Calculated properties

At the r2SCAN+U+rVV10 shifted to the HSE06 gap level, KTl3Co2Cl8 (P-3m1, trigonal) shows an onset of direct absorption at 1 per μm of 4.55 eV, a calculated onset above band gap of 0.07 eV, an onset of direct absorption at 10 per μm of 4.89 eV, a direct absorption at 589 nm of 0.00 per μm and an efficiency of an ideal solar cell 0.5 μm thick by direct absorption of 0.0 %.

At the HSE06 hybrid DFT level, Ni2MnIrO8 (Cmmm, orthorhombic) shows a calculated band gap of 0.00 eV.

At the r2SCAN meta-GGA level, Ti2Ga3 (Fdd2, orthorhombic) shows a mean Bader basin volume (Ti) of 11.7 Å³ and a mean Bader basin volume (Ga) of 18.2 Å³.

According to r2SCAN+U, PuNbO6 (R-3, rhombohedral) has a sizes of spin moments (with spin-orbit coupling, Pu) of 1.13 μB.

At the r2SCAN meta-GGA level, Sc5Mg4Ga (P4/mmm, tetragonal) shows a states at the Fermi level of 0.80 per eV per atom.

According to r2SCAN meta-GGA, Pd2SbTe (P-6m2, hexagonal) has a states at the Fermi level of 0.49 per eV per atom.

According to r2SCAN+U+rVV10, KMnRhCl6 (P312, trigonal) has a volume of 26.2 Å³/atom.

At the r2SCAN meta-GGA level, SrMg2Sn (P4/nmm, tetragonal) shows a mean Bader basin volume (Sr) of 22.5 Å³, a mean Bader basin volume (Mg) of 20.2 Å³ and a mean Bader basin volume (Sn) of 56.3 Å³.

At the r2SCAN meta-GGA level, Zr4ZnIn (C2/m, monoclinic) shows an absorption of a small sphere in water (400 to 700 nm) of 13 μm²/μm³ and an absorption of a small sphere in water (700 to 1350 nm) of 5.5 μm²/μm³.

According to r2SCAN meta-GGA, Zr4AlSnC2 (P-6m2, hexagonal) has a unscreened plasma energy of free electrons of 3.94 eV, a least unscreened plasma energy over polarisations of 2.90 eV, a lowest plasmon of 16.36 eV, a sunlight absorbed by an opaque piece of 48 %, a daylight through a 10 nm film of 30 % and a width of hyperbolic range of 0.00 eV.

According to r2SCAN meta-GGA, V6Mo5Ir (Immm, orthorhombic) has an elastic constant (C11) of 380 GPa, an elastic constant (C12) of 152 GPa, an elastic constant (C13) of 216 GPa, an elastic constant (C22) of 449 GPa, an elastic constant (C23) of 148 GPa and an elastic constant (C33) of 387 GPa.

At the r2SCAN+U+rVV10 level, Rb2WBr6 (C2/m, monoclinic) shows a volume of 31.9 Å³/atom. As measured, Rb2WBr6 (Fm-3m) has a volume of 32.06 Å³/atom (diffraction).

According to r2SCAN meta-GGA, La8NiIr5 (I-4, tetragonal) has a mean Bader basin volume (La) of 22.6 Å³, a mean Bader basin volume (Ni) of 25.8 Å³ and a mean Bader basin volume (Ir) of 31.1 Å³.

At the r2SCAN+rVV10 level, C10H6B2N4F4 (C2/m) shows a quadrupole coupling size (N) of 3.68 MHz, a highest NQR line (N) of 3.02 MHz, a field gradient Vzz (F) of 15.0 ×10²¹ V/m² and a field gradient's asymmetry (F) of 0.05.

At the r2SCAN meta-GGA level, PrMgSn (Pnma, orthorhombic) shows an energy of formation of -0.68 eV/atom.

According to r2SCAN+U+rVV10, RbWOBr4 (C2/m, monoclinic) has an electron mass within layers of 1.8 m_e, an electron density of states mass of 3.8 m_e, an effective density of conduction states at 300 K of 1.9e+20 per cm³, a distance to the next conduction band of its spin of 0.04 eV, a hole mass of 3.6 m_e and a hole mass within layers of 9.1 m_e.

According to r2SCAN+rVV10, RbHgSe (Pmm2, orthorhombic) has a volume of 42.1 Å³/atom.

According to r2SCAN+U, RbNaPuF6 (P-31c, trigonal) has a volume of 20.3 Å³/atom.

At the r2SCAN meta-GGA level, La3MnPt8 (R3m, rhombohedral) shows a sizes of spin moments (with spin-orbit coupling, Mn) of 4.45 μB and a net spin moment (with spin-orbit coupling) of 4.78 μB per formula unit.

At the r2SCAN meta-GGA level, KNa2POS3 (Cm, monoclinic) shows a hole mass (at 5° from the normal to the bc plane) of 0.81 m_e, a hole mass (along b) of 1.4 m_e and a hole mass (at 5° from c) of 7.0 m_e.

At the r2SCAN meta-GGA level, YSc2MgIn4 (R-3m) shows a unscreened plasma energy of free electrons of 3.94 eV, a least unscreened plasma energy over polarisations of 3.86 eV, a lowest plasmon of 12.37 eV, a plasmonic quality −ε1/ε2 at 633 nm of 0.14, a sunlight absorbed by an opaque piece of 38 % and a daylight through a 10 nm film of 21 %.

At the r2SCAN meta-GGA level, Y3IrGa5 (P-62m, hexagonal) shows a mean Bader basin volume (Y) of 15.8 Å³, a mean Bader basin volume (Ir) of 25.5 Å³ and a mean Bader basin volume (Ga) of 20.9 Å³.

According to r2SCAN+rVV10, CaAg2SiTe4 (I222) has a band centre from the Fermi level (filled shells, Te 5p) of -3.54 eV.

According to r2SCAN+rVV10, FeTe (Cmme, orthorhombic) has a largest spin moment within a sphere of 3.06 μB. Experimentally, FeTe (P4/nmm) has an ordered moment of 2.3 μB (for Fe, approximate).